1. Na2PdC2 (P-3m1), +1% biaxial strain in the (0001) plane: GGA-PBE effective mass of electrons 0.23 m_0
2. rutile germania, +3% shear strain between [110] and [001]: LDA effective mass of electrons 0.26 m_0
3. cubic Laves phase ScNi2: GGA-PBEsol mass per unit volume 6.824 g/cm^3, ⟨d_NN⟩ 2.547 angstrom, a-axis lattice constant 6.812 angstrom, average of the 6 shortest interatomic distances from the Ni site 2.408 angstrom; vs experiment: a = 6.926 Å (diffraction)
4. Ti4Si3Ge (P2/m): GGA-PBE electronic DOS in a window of about ±0.2 eV centered on the Fermi energy 0.518 states/eV per atom